Calculated properties

(11-21)-oriented Zn5Eu surface in No. 191 by r2SCAN+rVV10 => surface energy per unit area 1.26 J/m^2
MnLa2Sb4 in No. 115 by r2SCAN+rVV10 (remark: another defect is cheaper) => formation energy E_f of the most favorable swap defect between two different elements 2.52 eV
AgCuZnSnTe4 in I-4 by r2SCAN+rVV10 => Young's modulus 52 GPa
Hf3GaC2 in P63/mmc, dilute Ru solute by r²SCAN => ΔH_sol(Ru) 0.60 eV, ΔH_sol(Ru) at saturation 1.92 eV, misfit volume of Ru -3.4 Å3
(102)-oriented In2Mg6Sr surface in No. 123 by r²SCAN => vacuum work function 3.60 eV
(100)-oriented ZnBeGe2As4 surface in No. 82 by r²SCAN => r2SCAN molecular adsorption energy of CO2 -0.25 eV
Ca4P2O in I4/mmm by a search for surface states (r2SCAN) => semilocal-DFT surface bandgap 1.49 eV
Fe6Ta7 in No. 166 by r²SCAN => largest atomic magnetic moment 2.29 Bohr magnetons, saturation magnetic polarisation Js 0.00 T, abs(P(EF)) 0.00 %, ferromagnetic stabilization energy relative to the lowest competing magnetic order -43 meV per magnetic atom
Ru2MgSc3 in No. 123 by r²SCAN => mean atomic volume 18.9 A^3/atom
Pt2MgLi3 in No. 69 by r2SCAN+rVV10 => E_form -0.55 eV atom⁻¹
Bi10Ca2O17 in No. 1, Ga interstitial defect (Ga_i) by r2SCAN+rVV10, against HSE06's band edges => distance of the deepest charge transition level from the closer band edge 1.12 eV
Y2SiTe in No. 141 by r2SCAN+rVV10 => K0 66 GPa
MgNb5B2 in I4/mcm by r²SCAN => E_form -0.18 eV atom⁻¹
Pd7Fe in No. 225 by r²SCAN => net magnetization 0.75 Bohr magnetons per atom
Pt2NdB in No. 180 by r²SCAN => mean atomic volume 17.2 A^3/atom [expt.: volume 16.73 Å³/atom (diffraction)]
TlPd5As in No. 123 by r²SCAN => E_form -0.38 eV atom⁻¹
Sn15TiCa8O40 in No. 8 by HSE06 => mean atomic volume 14.1 A^3/atom
Tl2F3 in No. 12 by r²SCAN => separation between the STH level and the top of the valence band 1.92 eV, STH binding energy 0.812 eV
ordered Sr0.25Ca0.75V3O8 in No. 12 by HSE06 => mean atomic volume 13.6 A^3/atom
ordered GaTe0.5Se0.5 in No. 160 by r2SCAN+rVV10 => ρ 5.21 g cm⁻³, signed distance to the hull of all other phases (positive above) 33 meV/atom, cohesive energy 3.32 eV atom⁻¹
Zr5SrRa4O15 in No. 166 by r²SCAN => net magnetization 0.00 Bohr magnetons per atom
In5TlS6 in No. 11 by r²SCAN => mean atomic volume 25.7 A^3/atom
LaMgAl4 in F-43m, (211) surface by r²SCAN => surface energy per unit area 0.78 J/m^2
CdCu2Pr2 in No. 12 by r²SCAN => modulus of elasticity in shear 18 GPa, Young's modulus 48 GPa